DFT (PBE) run on rhombohedral BiFeO3 (remark: not the ground state) finished: V/N = 12.3 Å^3/atom [lab value: volume = 12.36 Å³/atom (296 K, diffraction)]
PBE+D3(BJ) run on ordered K0.25Rb0.75NaTe in P-43m finished: conduction-band effective mass = 0.26 mₑ